Computed values

As measured, Rb2ThSi3O9 (P63/m) has a volume of 16.34 Å³/atom (293 K, diffraction). At the DFT (r2SCAN) level, Rb$_{2}$ThSi$_{3}$O$_{9}$ (P6$_{3}$/m) shows a volume of 16.4 Å³ per atom.
In experiments on NaCdPO4 (Pna21), the volume is 12.71 Å³/atom (diffraction). According to DFT (r2SCAN), NaCdPO4 (Pnma) has a volume of 12.7 Å³ per atom.
At the DFT (r2SCAN) level, Ba$_{2}$GaSbO$_{6}$ (Fm$\bar{3}$m) shows a volume of 13.1 Å³ per atom.
At the r2SCAN+rVV10 level, CaAgBi (P6$_{3}$mc) shows a volume of 26.1 Å³ per atom.
In the lab, ZrCl2 (R3m) shows a volume of 21.33 Å³/atom (diffraction). At the r2SCAN+rVV10 level, 3R-ZrCl2 (R3m) shows a volume of 21.4 Å³ per atom.
Measurements on CdGa2S4 (I-4) find a volume of 22.37 Å³/atom (diffraction). At the DFT (r2SCAN) level, defect chalcopyrite CdGa$_{2}$S$_{4}$ shows a volume of 22.8 Å³ per atom.
According to r2SCAN+rVV10, SrYAgTe$_{2}$Se (Cmcm) has a volume of 28.5 Å³ per atom.
According to DFT (r2SCAN), LaAl$_{12}$O$_{19}$ (P6$_{3}$mc) has a volume of 9.3 Å³ per atom.
At the r2SCAN+U level, MgNiO$_{3}$ (R$\bar{3}$) shows a volume of 9.3 Å³ per atom.
At the r2SCAN+rVV10 level, ZnMnTe$_{2}$ (P$\bar{4}$m2) shows a volume of 29.4 Å³ per atom.
Experimentally, CdS (F-43m) has a volume of 24.81 Å³/atom (diffraction). According to r2SCAN+rVV10, CdS (R3m) has a volume of 25.0 Å³ per atom.
Measurements on LaCrAsO (P4/nmm) find a volume of 18.34 Å³/atom (300 K, diffraction). At the DFT (r2SCAN) level, LaCrAsO (P4/nmm) shows a volume of 18.9 Å³ per atom.
In experiments on CdIn2S4 (Fd-3m), the volume is 22.48 Å³/atom (diffraction). At the DFT (r2SCAN) level, cubic CdIn$_{2}$S$_{4}$ shows a volume of 23.2 Å³ per atom.
According to DFT (r2SCAN), Tb$_{3}$WO$_{6}$(BO$_{3}$) (P6$_{3}$) has a volume of 11.9 Å³ per atom.
As measured, Mn2Al4Si5O18 (Cccm) has a volume of 13.19 Å³/atom (diffraction). At the r2SCAN+U level, Mn2Al4Si5O18 (Cccm) shows a volume of 13.8 Å³ per atom.
Experiment gives NaYO2 (C2/c) a volume of 13.62 Å³/atom (diffraction). At the DFT (r2SCAN) level, NaYO$_{2}$ (C2/c) shows a volume of 13.6 Å³ per atom.
At the r2SCAN+rVV10 level, Cd$_{3}$Zn$_{2}$TeSe$_{4}$ (Imm2) shows a volume of 26.8 Å³ per atom.
At the r2SCAN+U level, Ba$_{2}$VO$_{4}$ (I4/mmm) shows a volume of 15.2 Å³ per atom.
At the DFT (r2SCAN) level, CoAl$_{2}$Cr$_{3}$S$_{8}$ (R3m) shows a volume of 17.6 Å³ per atom.
According to DFT (r2SCAN), CuAlGeSe$_{4}$ (I$\bar{4}$) has a volume of 23.4 Å³ per atom.
Measurements on Cs2PoI6 (Fm-3m) find a volume of 45.52 Å³/atom (diffraction). At the r2SCAN+rVV10 level, Cs$_{2}$PoI$_{6}$ (Fm$\bar{3}$m) shows a volume of 45.5 Å³ per atom.
Measurements on MnCO3 (R-3c) find a volume of 10.29 Å³/atom (295 K, diffraction). According to r2SCAN+U, manganese(II) carbonate (P2/c, #13) has a volume of 10.7 Å³ per atom.
According to r2SCAN+rVV10, BaP$_{3}$ (P2$_{1}$/c) has a volume of 25.0 Å³ per atom.
At the r2SCAN+rVV10 level, Ba2NCl (R-3m) shows a volume of 27.3 Å³ per atom.